DFT results

sX-LDA run on SrVNO2 in Ima2, on the lattice of SrTaNO2 finished: computed band-gap energy = 0.00 eV
r2SCAN0 run on LuAlBr4Cl2 in C2 finished: computed band-gap energy = 6.15 eV
HISS run on BaRhSbO6 in P312 finished: computed band-gap energy = 2.42 eV
DFT-r2SCAN run on CdGaAlSTe2Se in P1 finished: computed band-gap energy = 2.00 eV
r2SCANh run on Rb3AgBr2 in I4/mmm, on the lattice of Cs3AgBr2 finished: computed band-gap energy = 2.40 eV
HISS run on CsRbAu2Te2Se4 in C2 finished: computed band-gap energy = 2.01 eV
DFT-r2SCAN run on Cu2O (cuprous oxide) in Pn-3m, -1.5% uniaxial strain along [110] finished: computed band-gap energy = 0.77 eV [expt.: unstrained Cu2O (Pn-3m): band gap = 2.12 eV (300 K)]
DD-r2SCANH+SOC run on Y3GaO6 in Cmc21, at 8 GPa finished: computed band-gap energy = 6.84 eV [expt.: Y3GaO6 (Cmc21) at ambient pressure: band gap = 5.49 eV (powder, UV-visible absorption)]
vdW-DF-cx run on Cu2GeS4 in I-42m finished: computed band-gap energy = 0.00 eV
DFT-PBEsol run on delafossite AgAlO2 in R-3m, +1.6% biaxial strain in the (0001) plane finished: computed band-gap energy = 1.50 eV [expt.: unstrained AgAlO2 (R-3m): optical gap = 3.6 eV (powder, diffuse reflectance)]
DFT-r2SCAN run on RuGa2 in Fddd finished: computed band-gap energy = 0.27 eV [expt.: band gap = 0.42 eV (thermal gap)]
DFT-HSE06 run on CeMnSi in P4/nmm finished: computed band-gap energy = 0.00 eV
HISS run on HfNbZnC in P-3m1 finished: computed band-gap energy = 0.00 eV
DFT (LDA) run on HfIrSb in F-43m, on the lattice of TiIrSb finished: computed band-gap energy = 1.63 eV
DFT-PBEsol run on InGa4PSb4 in I-4 finished: computed band-gap energy = 0.15 eV
GAM run on Ag2ZnPbSe4 in I-4, on the lattice of Ag2ZnPbS4 finished: computed band-gap energy = 0.00 eV
DFT-HSE06 run on Sc2GaN3 in I4/mmm finished: computed band-gap energy = 1.51 eV
r2SCAN+D3(BJ) run on MgZn3S4 in R3m finished: computed band-gap energy = 2.90 eV [expt.: Zn0.75Mg0.25S (alloy, P63mc): band gap = 3.95 eV (film, 300 K, optical transmission)]
DFT-PBEsol run on SrTiF6 in Fm-3m finished: computed band-gap energy = 4.92 eV
M11-L run on SrSe2 in C2/c, on the lattice of SrS2 finished: computed band-gap energy = 1.15 eV
DD-PBE0 run on GaVO4 in Cmcm finished: computed band-gap energy = 5.43 eV
DFT-HSE06 run on YScCSe in P-6m2 (remark: doubtful) finished: computed band-gap energy = 0.31 eV
DFT-PBEsol run on ZrSiCSn in P3m1 finished: computed band-gap energy = 0.00 eV
evGW@r2SCAN run on Ag4Zn2Si2Se3S5 in P1 finished: computed band-gap energy = 2.86 eV
DFT-HSE06 run on Hf3TiCN3 in I4mm finished: computed band-gap energy = 0.00 eV
HISS run on InGa2AlP3Sb in Cm finished: computed band-gap energy = 1.32 eV
DFT-PBEsol run on CsLiAg2Br4 in I222 finished: computed band-gap energy = 1.94 eV
HISS run on Cd3GeI8 in R-3m, +0.5% biaxial strain in the (0001) plane finished: computed band-gap energy = 2.78 eV
DFT-HSE06 run on Sc2AlGaN4 in R3m finished: computed band-gap energy = 1.80 eV
mTASK run on Ga5P4As in I-4m2, on the lattice of Al5P4As finished: computed band-gap energy = 2.41 eV [expt.: unstrained GaP0.8As0.2 (alloy, F-43m): band gap = 2.06 eV (polycrystal, indirect, photovoltaic and luminescence)]
DFT (LDA) run on In3GaSe4 in R3m finished: computed band-gap energy = 0.15 eV
DFT (LDA) run on Ru2Si in P-62m finished: computed band-gap energy = 0.00 eV